Calculated properties

GGA-PBEsol gives B4 Co1 Cr1 Ni2 in Pm, #6 (under biaxial strain of +1.5% in the (001) plane) a near-Fermi-level density of states (DOS, window half-width ≈ 0.2 eV) of 0.460 states/eV per atom, an energy difference ΔE with respect to the unstrained lattice of 4.267 meV/atom and a half-trace of the in-plane stress tensor (compression negative) of 6.122 GPa.

GGA-PBEsol predicts that Co1 Si1 in Pmmn, #59 has a theoretical density of 6.638 g/cm^3, an average distance from each atom to its closest neighbor of 2.322 Å, a cell length a of 2.708 Å, a b of 3.390 Å, a c of 4.742 Å and a ⟨d_NN⟩ (Co site, 10-fold coordination) of 2.472 Å. Experiment gives Co1 Si1 (cubic, P213) a density of 6.65 g/cm³.

PET-OMAD-S (machine-learned potential) gives Au1 Ga1 Te2 in R-3m, #166 a formation enthalpy of -0.1 eV per atom.

AM05 predicts that ordered Sn0.125Si0.875 in P-43m, #215 (under biaxial strain of +1% in the (001) plane) has an average volume per atom of 22 Å³ per atom.

GW (G₀W₀@PBE) gives Al2 Ga1 O6 Sc1 in R3, #146 a calculated VBM–CBM gap of 6.8 eV.

PW91+U gives Li4 O10 Si2 Ti1 Zr1 in P4mm, #99 (under biaxial strain of -2.4% in the (001) plane) an effective mass of electrons of 1.83 m₀.

rev-vdW-DF2 predicts that As1 Ge2 Sb1 Te5 in P3m1, #156 (uniaxial strain ∥ [1-100]: -2.4%) has a cell length a of 4.142 Å, a c of 17.05 Å, a theoretical density of 6.333 g/cm^3, an average distance from each atom to its closest neighbor of 2.922 Å, a minimum first-shell distance around Sb of 2.996 Å and a maximum distance from Sb to its first-shell neighbors of 3.180 Å.

rev-vdW-DF2 gives Co12 Nb1 Ta2 W1 in I4/mmm, #139 (+1.6% biaxial strain in (001), no Poisson relaxation) a near-Fermi-level density of states (DOS, window half-width ≈ 0.4 eV) of 1.010 states/eV per atom.

r²SCAN predicts that La5 O9 Y1 in R3, #146 (under biaxial strain of +3.6% in the (0001) plane) has an effective mass of electrons of 1.15 m₀.

r²SCAN predicts that AlB2-type TaB2 in P6/mmm, #191 (remark: without LO-TO splitting) has a highest-frequency Γ mode without LO–TO splitting of 810 cm-1.

r2SCAN+rVV10 gives SrCu2Ga in R-3m a near-Fermi-level density of states (DOS, window half-width ≈ 0.2 eV) of 0.450 states/eV per atom and a mean carrier speed at the Fermi energy of 6.549 10⁵ m/s.

PET-OMat-S+D3(BJ) (machine-learned potential) gives tetragonal Ru2Si3 a formation enthalpy of -0.6 eV per atom.

r²SCAN gives Hf1 N4 Ti1 Zr2 in Pmm2, #25 (under biaxial strain of +3% in the (001) plane) a cell length a of 3.270 Å, a b of 4.637 Å, a c of 6.239 Å, a theoretical density of 8.160 g/cm^3, an average distance from each atom to its closest neighbor of 2.234 Å and a minimum first-shell distance around Ti of 2.202 Å.

DFT-LDA gives a sheet of SnSSe (+3% biaxial strain in its plane) (remark: doubtful) an ionization potential (IP) of 6.7 eV.

GGA-PBEsol predicts that Ba2 La1 O6 Ta1 in R-3, #148 (under biaxial strain of +1% in the (0001) plane) has an energy difference ΔE with respect to the unstrained lattice of 2.154 meV/atom and a half-trace of the in-plane stress tensor (compression negative) of 2.297 GPa.

GGA-PBEsol predicts that Bi1 O6 Pb2 Ta1 in P4/mmm, #123 (remark: without LO-TO splitting) has a highest-frequency Γ mode without LO–TO splitting of 722 cm-1.

MACE-MPA-0 (machine-learned potential) gives In2AlP2As in P3m1 (remark: without LO-TO splitting) a highest-frequency Γ mode without LO–TO splitting of 406 cm-1.

GGA-PBEsol gives Cd2 H6 Hg1 in Immm, #71 an average volume per atom of 11 Å³ per atom.

PBE+D3(BJ) predicts that ordered WSe1.5Te0.5 in Imm2, #44 (under biaxial strain of -1.5% in the (010) plane) has a cell length a of 3.285 Å, a b of 26.39 Å, a c of 5.681 Å, a theoretical density of 9.873 g/cm^3, an average distance from each atom to its closest neighbor of 2.560 Å and a minimum first-shell distance around Se of 2.525 Å.

GGA-PBEsol predicts that Cs2 S4 Si1 in C2/m, #12 has a formation enthalpy of -1.0 eV per atom.

GGA-PBEsol predicts that a sheet of Cr1 Nb1 Se4 (-1.2% in-plane biaxial strain) has an average distance from each atom to its closest neighbor of 2.483 Å, a thickness between the outermost atoms of 3.297 Å, a minimum first-shell distance around Cr of 2.469 Å and a maximum distance from Cr to its first-shell neighbors of 2.472 Å.

HSE predicts that C2 Si1 Ti1 in P3m1, #156 has a calculated direct gap E_g,dir of 1.682 eV.

GGA-PBEsol gives a sheet of TiSn2S3Se3 (+1% uniaxial strain along a shortest lattice vector, other dimensions held) an energy difference ΔE with respect to the unstrained lattice of 0.637 meV/atom and a σ_2D (uniaxial, tensile positive) of 0.597 N/m.

GGA-PBEsol predicts that Cl1 Na1 in P6_3/mmc, #194 has an average volume per atom of 27 Å³ per atom. In experiments on Cl1 Na1 (Fm-3m), the volume is 22.42 Å³/atom (295 K, diffraction).